First-principles data

## indium aluminum phosphide (InAl6P7) in Imm2, no. 44, in the InGa6P7 lattice
HSE06 results
calculated bandgap: 2.02 eV

## Ta3AlC2 MAX phase, +1.5% strain along [1-100], no Poisson relaxation
HSE06 results
calculated bandgap: 0.00 eV

## Al6P5As in P-4m2, no. 115
r²SCAN results
calculated bandgap: 1.77 eV

## cadmium telluride (CdTe) in Pnma, no. 62
HSE06 results
calculated bandgap: 1.19 eV
lab value: CdTe (phase not stated): band gap = 1.44 eV (298 K, one of two polymorphs)

## elpasolite Cs2LiYCl6
HSE06@PBE results
calculated bandgap: 6.53 eV
lab value: band gap = 7.5 eV (estimate from optical spectroscopy)

## intermetallic Ag2CuAl in P2/m, no. 10
HSE06 results
calculated bandgap: 0.00 eV

## Al2B2AsP3 in Pm
PBE0 results
calculated bandgap: 2.14 eV

## tantalum tungsten titanium carbide (TaWTiC3) in R3, no. 146
HSE12s results
calculated bandgap: 0.00 eV

## Pb5SSeTe3 in R3m, no. 160
r²SCAN results
calculated bandgap: 0.86 eV

## potassium copper oxide (K5CuO4) in C2/m, no. 12
GW (G₀W₀@HSE06) results
calculated bandgap: 2.76 eV

## BeZnGe2As4 in I-4, no. 82
HSE06 results
calculated bandgap: 1.30 eV

## aluminum niobium oxide (AlNbO4) in Cmmm, no. 65, in the TiNbO4 lattice
r²SCAN results
calculated bandgap: 1.83 eV

## beryllium zinc selenide (BeZnSe2) in Pna2_1, no. 33
WC results
calculated bandgap: 2.39 eV

## barium lanthanum hafnium oxide (BaLa2HfO6) in R3, no. 146, in the SrLa2HfO6 lattice
RS-DDH results
calculated bandgap: 6.16 eV

## BaCa3ZnAg in Imm2
HSE06 results
calculated bandgap: 0.00 eV

## strontium calcium titanium nitride (SrCaTi2N4) in P4mm, no. 99
GGA-PBEsol results
calculated bandgap: 0.69 eV

## silver barium thallium iodide (AgBa2TlI6) in R3, no. 146, in the KBa2TlI6 lattice
HSE06 results
calculated bandgap: 3.95 eV

## intermetallic MgZn3Zr4Rh4 in I4mm, no. 107
HSEsol results
calculated bandgap: 0.00 eV

## TlSbF4 in C2, no. 5, (001) plane strained biaxially by -1%
HISS results
calculated bandgap: 5.89 eV

## B2 ScAl
r²SCAN+rVV10 results
calculated bandgap: 0.00 eV

## yttrium gallium oxide (Y3GaO) in Pm-3m, no. 221
HISS results
calculated bandgap: 0.00 eV

## indium gallium sulfide (InGaS2) in I4/mcm, no. 140
PBEsol+D3 results
calculated bandgap: 0.00 eV

## NaAlP2Se3S3 in P1, no. 1
LDA results
calculated bandgap: 2.05 eV

## SnHfSiGeO7 in P1, no. 1
HSE06 results
calculated bandgap: 4.13 eV

## sodium bismuth oxide (Na7BiO6) in R3, no. 146
HSE06 results
calculated bandgap: 2.77 eV

## GaAlB2As4 in Cm
HSE06 results
calculated bandgap: 1.31 eV

## intermetallic SrMgAgSn2 in I-4m2, no. 119, +3% strain along [001], no Poisson relaxation
r²SCAN+D3(BJ)+SOC results
calculated bandgap: 0.00 eV

## rock-salt ScS in Fm-3m, +2.4% uniaxial strain along [110]
HSEsol results
calculated bandgap: 0.00 eV
lab value: unstrained ScS (Fm-3m): band gap = 0 eV (metallic, no gap)

## copper mercury aluminum selenide (CuHg2AlSe4) in I-42m, no. 121
HSE06 results
calculated bandgap: 0.90 eV

## Ga8PAs5Sb2 in R3m
HSE12+SOC results
calculated bandgap: 0.38 eV

## Cd4SSe3 in Cm, no. 8
revM11 results
calculated bandgap: 6.00 eV

## CuAu-I GaAlAs2, at a pressure of 2 GPa
LDA results
calculated bandgap: 1.02 eV